{"compound": "monoclinic NiFeMn2", "space_group": "P2/m", "system": "-1.6% biaxial strain parallel to (001)", "method": "PBE", "remark": "doubtful", "longest distance from Ni to its first shell of neighbours [Å]": 2.521, "strain normal to the (001) plane [%]": 0.455}
{"compound": "tetragonal PZO", "space_group": "P4mm", "method": "HSE06", "remark": "doubtful: it includes the strain energy of another functional's geometry", "energy relative to the Pm-3m structure [meV/atom]": -49.30}
{"compound": "monoclinic SnGeSi", "space_group": "C2/m", "method": "PBEsol", "volume [Å³ per atom]": 25.3}
{"compound": "monoclinic SnZrS4", "space_group": "P2/m", "system": "at p = 1 GPa", "method": "PBE+D3(BJ)", "lattice constant a [Å]": 5.607, "lattice constant b [Å]": 3.624, "lattice constant c [Å]": 6.369, "density [g/cm³]": 4.341, "mean distance to the nearest neighbour [Å]": 2.548, "shortest distance from Zr to its first shell of neighbours [Å]": 2.546}
{"compound": "NbNi", "space_group": "R-3m", "method": "PBEsol", "density [g/cm³]": 8.882, "mean distance to the nearest neighbour [Å]": 2.692, "lattice constant a [Å]": 2.741, "lattice constant c [Å]": 13.06, "mean distance from the Nb site to its 12 nearest neighbours [Å]": 2.717}
{"compound": "orthorhombic ordered Sn0.125Ge0.125Si0.75", "space_group": "Amm2", "system": "uniaxial strain ε = +0.8% along [010]", "method": "PET-MAD-S 1.6 (machine-learned potential)", "volume [Å³ per atom]": 22.2}
{"compound": "tetragonal NbK3O8", "space_group": "I-42m", "method": "PET-OMAD-S (machine-learned potential)", "volume [Å³ per atom]": 15.0}
{"compound": "In8P5As3", "space_group": "Pm", "method": "GFN1-xTB (tight binding)", "volume [Å³ per atom]": 27.1}
{"compound": "orthorhombic VCoTe4", "space_group": "Cmmm", "method": "PBE", "density of states within about 0.2 eV of the Fermi level [states/eV per atom]": 0.956}
{"compound": "hexagonal lanthanum chloride", "system": "-0.8% biaxial strain parallel to (0001)", "method": "PBE", "energy relative to the unstrained cell [meV/atom]": 0.430, "mean in-plane stress, positive in tension [GPa]": -0.320}
{"compound": "rocksalt gallium nitride", "space_group": "Fm-3m", "method": "LDA", "volume [Å³ per atom]": 9.3, "expt.": "GaN (P63mc): volume 11.52 Å³/atom (diffraction)"}
{"compound": "orthorhombic ordered Zn0.4Hg0.6Se0.2Te0.8", "space_group": "Imm2", "method": "PET-MAD-S 1.6 (machine-learned potential)", "volume [Å³ per atom]": 31.4}
{"compound": "tetragonal Ni2Ir", "space_group": "I4/mcm", "method": "r2SCAN", "net moment [μB per atom]": 0.64}
{"compound": "hexagonal Ag6CSe", "space_group": "P-6m2", "method": "r2SCAN", "density of states within about 0.2 eV of the Fermi level [states/eV per atom]": 0.251}
{"compound": "trigonal boron antimonide", "space_group": "P3m1", "method": "r2SCAN+rVV10", "volume [Å³ per atom]": 18.2}
{"compound": "tetragonal VMnLiF6", "space_group": "P4_2nm", "method": "LDA", "density of states within about 0.4 eV of the Fermi level [states/eV per atom]": 0.448, "spin polarisation near the Fermi level [%]": 100, "largest spin moment on one atom [μB]": 4.365}